Computed values

Ba2YZrO6 (space group C2/m) (-1.2% biaxial strain in the (001) plane) was studied in DFT (PBEsol), where its lowest Γ-point phonon frequency excluding acoustic modes (imaginary reported as negative) equals 68.75 1/cm.
Ag2AlBO4 (space group I-4) was studied in r2SCAN meta-GGA, where its electron band mass equals 0.39 m_e.
Within HSE06 hybrid DFT, ordered Mg0.5CdZn0.5SO (space group Pm) is found to have a highest Gamma-point phonon wavenumber of the calculated cell of 558.5 1/cm and a formation energy referenced to the Pm phases of MgCd2ZnO4 and MgCd2ZnS4 of 7.128 meV atom⁻¹.
Within DD-PBE0+SOC, BaPbLu4O8 (space group Amm2) (+3% equibiaxial strain in (001)) is found to have a calculated min. direct gap of 4.422 eV.
CaBe5As4 (space group P-3m1) was studied in DFT (PBEsol) (remark: without LO-TO splitting), where its top zone-centre optical mode equals 509 1/cm.
NbPtZn (space group P-6m2) was studied in DFT (PBEsol), where its bulk elastic modulus equals 214 GPa.
Within DFT (PBEsol), SrZn2Cl2F4 (space group Cm) (remark: doubtful: the cell and its end members may not have kept one structure) is found to have a formation energy referenced to the C2/m phases of SrZn2F6 and SrZn2Cl6 of 26.89 meV atom⁻¹.
Within DFT (PBEsol), Ta2S5 (space group C2/c) is found to have a calculated min. direct gap of 0.338 eV.
Within PBEsol+DMFT, TiSnTe2Se2 (space group C2) is found to have a largest persistent d-electron local moment in the paramagnet of 0.000 μ_B and a largest instantaneous d-shell magnetic moment of 1.513 μ_B.
Within MS2, Li3YSc2S3Te3 (space group P31m) is found to have a calculated bandgap of 1.51 eV.
NbTi2Ru3 (space group P4/mmm) was studied in DFT (PBEsol), where its ΔE_f equals -0.57 eV/atom.
NiGe2 (space group Pnnm) was studied in DFT (PBEsol), where its ΔE_f equals -0.20 eV/atom.
KH (space group R3m) was studied in PET-OMat-S (machine-learned potential), where its mean atomic volume equals 23.1 Å³ per atom. In experiments on KH (Fm-3m), the volume is 23.15 Å³/atom (diffraction).
SnSb2O6 (space group C2/c) was studied in HISS+SOC, where its mean atomic volume equals 12.4 Å³ per atom.
Within PET-OMAD-S (machine-learned potential), BaLaTeS (space group C2/m) is found to have an isotropic aggregate V_S of 1.943 km s⁻¹ and a Debye temperature from elastic constants of 204.6 K.
Within HSE06 hybrid DFT, Li5AuCu4 (space group Cmmm) is found to have a bulk elastic modulus of 46 GPa.
Within PBEsol+DMFT, Ti4IrAg (space group P4/mmm) (at p = 8 GPa) is found to have a largest persistent d-electron local moment in the paramagnet of 0.067 μ_B, a largest instantaneous d-shell magnetic moment of 1.673 μ_B and a quasiparticle mass renormalisation of 1.128.
Within SevenNet-l3i5 (machine-learned potential), LiLuNiSn (space group F-43m) (+1% equibiaxial strain in (001)) is found to have a lowest Γ-point phonon frequency excluding acoustic modes (imaginary reported as negative) of 113.1 1/cm.
Ac2O3 (space group P-3m1) (at p = 16 GPa) was studied in r2SCAN meta-GGA, where its lowest Γ-point phonon frequency excluding acoustic modes (imaginary reported as negative) equals 95.89 1/cm.
BiSO (space group I4/mmm) was studied in SG4, where its mean atomic volume equals 18.4 Å³ per atom.
Within SOGGA, ordered Mg0.875Zn0.125 (space group Fm-3m) is found to have a mean atomic volume of 21.2 Å³ per atom.
Within DFT (PBEsol), Hf3TiRh4Bi4 (space group P-43m) (remark: doubtful: two programs disagree under PBEsol) is found to have a calculated bandgap of 0.58 eV.
Within AK13, MgCu2SnTe4 (space group I-42m) (remark: doubtful) is found to have an electron band mass of 0.42 m_e.
NaScO2 (space group R-3m) (at p = 12 GPa) was studied in MGGAC, where its DOS within ~0.2 eV of E_F equals 0.709 states/eV per atom and its Fermi-surface average of v_F equals 1.927 10⁵ m/s.
Sn2ZnN (space group P63/mmc) (on the lattice of Ti2ZnN) was studied in r2SCAN+SOC, where its DOS within ~0.2 eV of E_F equals 0.298 states/eV per atom.
Within DFT (PBEsol), Heusler TiCu2Al (+3% [110] uniaxial strain, lateral dimensions fixed) is found to have a lowest Γ-point phonon frequency excluding acoustic modes (imaginary reported as negative) of 122.5 1/cm.
Within PET-MAD-S 1.6+D3(BJ) (machine-learned potential), Mg2Ga2Se5 (space group P-3m1) is found to have a Hill shear modulus of 20.72 GPa, a Hill Young's modulus E_H of 50.79 GPa, a second-order elastic constant C11 of 97.79 GPa, a second-order elastic constant C12 of 37.23 GPa, a second-order elastic constant C13 of 10.99 GPa and a second-order elastic constant C33 of 27.40 GPa.
Sr4SbCl5 (space group Immm) (same cell size and shape as Ba4SbCl5) was studied in GW (G0W0 from r2SCAN), where its calculated min. direct gap equals 3.099 eV.
HfSi2C3 (space group Imm2) was studied in SCAN+rVV10, where its mean atomic volume equals 11.9 Å³ per atom.
Within SCAN+rVV10, TaMoS3Se (space group P3m1) is found to have a ΔE_f of -0.98 eV/atom.
Within PET-OMAD-S+D3(BJ) (machine-learned potential), HRhS2 (space group Pmn2_1) (+2% equibiaxial strain in (010)) (remark: doubtful: it relaxed to a cell whose proportions differ from the given one's by over 8%) is found to have a lowest Γ-point phonon frequency excluding acoustic modes (imaginary reported as negative) of 101.8 1/cm.
AlB4N5 (space group I-4) was studied in PET-MAD-S 1.6 (machine-learned potential), where its lowest Γ-point phonon frequency excluding acoustic modes (imaginary reported as negative) equals 464.9 1/cm, its average κ_L at room temperature equals 196.3 W/m·K, its κ_L perpendicular to c at room temperature equals 199.1 W/m·K, its phonon thermal conductivity along the c-axis at room temperature equals 190.7 W/m·K and its Tr(κ_L)/3 at room temperature with zero isotopic mass variance equals 212.3 W/m·K.